Computed values

formula	symmetry	lab value	functional	volume [Å³/atom]
NiCr2O4	Fd-3m	volume 10.24 Å³/atom (302 K, diffraction)	HSEsol	10
cubic Laves phase HoPt2	-	volume 18.23 Å³/atom (diffraction)	MS2	18
rock-salt PbS	-	volume 25.86 Å³/atom (120 K, diffraction)	PBEsol	26
bixbyite In2O3	Ia-3	volume 12.94 Å³/atom (diffraction)	HSEsol	13
MnSiO3 clinopyroxene	-	volume 11.39 Å³/atom (diffraction)	vdW-DF2	12
γ-CsPbI3	Pnma	volume 47.46 Å³/atom (295 K, diffraction)	r2SCAN	49
Mg10Si3O14(OH)4	Pnn2	volume 8.94 Å³/atom (diffraction)	rev-vdW-DF2	9
Rb5Li6B11O22	C2	volume 12.34 Å³/atom (153 K, diffraction)	PBEsol	12
Ba2ZnWO6	Fm-3m	volume 13.37 Å³/atom (diffraction)	HSE06	13
Na3MoO4Cl	P4/nmm	volume 16.66 Å³/atom (296 K, diffraction)	r2SCAN+D3	16
Ru2VGe	Fm-3m	-	r2SCAN+D3	13
malayaite (CaSnSiO5)	-	volume 12.17 Å³/atom (diffraction)	r2SCAN+rVV10	12